First-principles data

At the MACE-MPA-0 (machine-learned potential) level, Mn3Ru3In2C2 [P-4m2] shows a bulk modulus K of 159 GPa.

According to PET-OMat-S+D3(BJ) (machine-learned potential), gamma-indium sulfide has a bulk modulus K of 41 GPa. As measured, In2S3 (I41/amd) has a bulk modulus of 57 GPa (powder, 300 K, synchrotron X-ray diffraction in a diamond anvil cell).

At the PBE+D3(BJ) level, MgCdCl4 [P2/m] shows a bulk modulus K of 22 GPa.

At the PET-OMAD-S (machine-learned potential) level, Ca2Mg4PBi3 [P3m1] shows a bulk modulus K of 39 GPa.

At the PET-OMat-S (machine-learned potential) level, ZrV3Si4 [Pmm2] (remark: doubtful: it relaxed to a cell whose proportions differ from the given one's by over 8%) shows a bulk modulus K of 142 GPa.

At the Stillinger-Weber (force field) level, Zn3SSeTe [P3m1] shows a bulk modulus K of 93 GPa.

According to PET-OMat-S (machine-learned potential), PbCdSSe [P4/mmm] has a bulk modulus K of 52 GPa.

At the LDA level, titanium [Fm-3m] shows a bulk modulus K of 124 GPa. Experimentally, Ti (P63/mmc) has a bulk modulus of 107.7 GPa (293 K).